First-principles data

With r²SCAN, we obtain for monoclinic WRbOBr₄ in C2/m a modulus of rigidity (G) of 14 GPa and a modulus of elasticity of 34 GPa.
With r²SCAN, we obtain for orthorhombic Al₃La₂Si in Pmm2 a modulus of rigidity (G) of 56 GPa and a modulus of elasticity of 133 GPa.
With r2SCAN+rVV10, we obtain for orthorhombic Na₃SF in Pnma a modulus of rigidity (G) of 21 GPa and a modulus of elasticity of 53 GPa.
With r²SCAN, we obtain for Ca2CuAg in Amm2 a modulus of rigidity (G) of 18 GPa and a modulus of elasticity of 47 GPa.
With r2SCAN+rVV10, we obtain for orthorhombic Mg₂PO₄Cl in Pna2₁ a modulus of rigidity (G) of 41 GPa and a modulus of elasticity of 105 GPa.
Calculations on triclinic Ni₇Ta₃ in P-1 with r²SCAN yield a modulus of rigidity (G) of 72 GPa and a modulus of elasticity of 197 GPa.
With r2SCAN+rVV10, we obtain for orthorhombic ZnSb in Pbca a modulus of rigidity (G) of 36 GPa and a modulus of elasticity of 89 GPa. In the lab, it shows a shear modulus of 30.6 GPa (polycrystal, 295 K, from ultrasonic speeds and density) and a Young's modulus of 80.6 GPa (single crystal, 300 K, Hill average of ultrasonic elastic constants).
Calculations on tetragonal Zn₂HgMgSe₄ in I-42m with r2SCAN+rVV10 yield a modulus of rigidity (G) of 21 GPa and a modulus of elasticity of 55 GPa.
With GGA-PBEsol, we obtain for cubic Ir₆Sr₄O₁₉ in I23 a modulus of rigidity (G) of 34 GPa and a modulus of elasticity of 92 GPa.
Calculations on tetragonal Co₄Zr₄Si₇ in I4/mmm with r²SCAN yield a modulus of rigidity (G) of 127 GPa and a modulus of elasticity of 312 GPa.
Calculations on γ′-GaNi₃ with r²SCAN yield a modulus of rigidity (G) of 91 GPa and a modulus of elasticity of 237 GPa.
Calculations on full-Heusler SnTiNi₂ with r²SCAN yield a modulus of rigidity (G) of 46 GPa and a modulus of elasticity of 127 GPa.